crystal; space group; case; theory; remark; result; expt.
Sn2Al3F17; Cm; -; r2SCAN meta-GGA; -; volume per atom 13.2 Å^3/atom; -
WNbS5; P6_3mc; -; r²SCAN+rVV10; the magnetic order is undecided; net magnetic moment μ 0.11 μB/atom; -
Li4AsN3; Ibca; (010) surface; r2SCAN meta-GGA; -; surface energy 1.13 J/m2; -
ZnGe4(NH3)2S9; I212121; (100) surface; r2SCAN meta-GGA; -; surface energy 0.14 J/m2; -
TiZnN2; P3m1; -; r²SCANh; -; net magnetic moment μ 0.00 μB/atom; -
orthorhombic CrTbO3; -; transition: Néel; HSE06 fit to orders; -; "Néel temperature in the mean-field approximation from a fit to HSE06 energies of magnetic configurations 116 K; paramagnetic Curie temperature θ_p by energy-mapping analysis with HSE06 -120 K; spin-wave bandwidth (HSE06, total-energy mapping) 21 meV; HSE06 magnon velocity v_m by the energy-mapping method 6.9 km/s"; Curie-Weiss temperature = -110 K (Cr sublattice)
BiMnO4B; Pnma; -; r²SCAN+U; -; net magnetization μ_0M due to spin canting 0 mT; -
Co8Mn4Ge3P; Pm-3m; -; r2SCAN meta-GGA; -; compression modulus 218 GPa; -
Co6Ta6Si; P6_3/mmc; -; r2SCAN meta-GGA; -; E_form -0.27 eV atom⁻¹; -
CuAuSe; Pbcm; -; r²SCAN+rVV10; -; calculated energy gap 0.57 eV; -
Zn2VHf; R3m; -; r2SCAN meta-GGA; -; volume per atom 15.6 Å^3/atom; -
Mg2ScSi2; P2_1/m; -; r2SCAN meta-GGA; -; volume per atom 19.8 Å^3/atom; -
Cu2MnTiO6; P2/m; -; r²SCAN+U; -; volume per atom 10.2 Å^3/atom; -
V4ZrCu12Se16; I-43m; double counting: fixed, bands: r2scan, kelvin: 600; r²SCAN+DMFT at 600 K with a fixed double counting; -; DMFT magnetic-ion character of the band-edge states (lesser of the two edge values, 0 if there is no gap or a broad band defines it) 0.00 %; -
Nb7TaTi2Te16; P-6m2; double counting: fixed, bands: r2scan, kelvin: 600; r²SCAN+DMFT at 600 K with a fixed double counting, paramagnetic; -; "DMFT bandgap E_g in the PM phase 0.0 eV; maximum persistent local magnetic moment along one axis in the paramagnetic state (DMFT) 0.73 μB; largest single-axis instantaneous local moment from dynamical mean-field theory 1.73 μB"; -
ordered Hg0.5Cd0.5O; R-3m; -; r²SCAN+rVV10; -; net magnetic moment μ 0.00 μB/atom; -
D022 Al3Ti; I4/mmm; -; r²SCAN+DMFT at 600 K with a fixed double counting; -; DMFT magnetic-ion character of the band-edge states (lesser of the two edge values, 0 if there is no gap or a broad band defines it) 0.00 %; -
Sr2HgIn; Fm-3m; -; r²SCAN+rVV10; -; "modulus of rigidity 18 GPa; Young's modulus of elasticity 45 GPa"; -
ZrIn2SrN4; R3m; -; r2SCAN meta-GGA; -; "density 6.40 g/cc; energy above the lowest-energy combination of other phases 43 meV per atom; energy of cohesion 4.72 eV atom⁻¹"; -
MgO; P6_3/mmc; -; r²SCAN+rVV10; -; volume per atom 9.3 Å^3/atom; MgO (Fm-3m): volume = 9.34 Å³/atom (296 K, diffraction)
C15 Co2Sc; -; -; r2SCAN meta-GGA; -; "density 6.60 g/cc; energy above the lowest-energy combination of other phases -49 meV per atom; energy of cohesion 4.77 eV atom⁻¹; DOS at the Fermi level 0.98 per eV per atom"; -
Mo2BeCN2; R3m; -; r2SCAN meta-GGA; -; E_form -0.63 eV atom⁻¹; -
TaNF2; Imma; -; r²SCAN+rVV10; -; "density 8.18 g/cc; energy above the lowest-energy combination of other phases 74 meV per atom; energy of cohesion 6.27 eV atom⁻¹"; -
Co7Nb6 μ phase; -; -; r2SCAN meta-GGA; the magnetic order is undecided; "maximum local magnetic moment 1.90 μB; saturation magnetization 0.00 T; modulus of the electron spin polarization P(E_F) 0.00 %; E(lowest non-FM order) − E(FM) -4 meV per magnetic atom"; -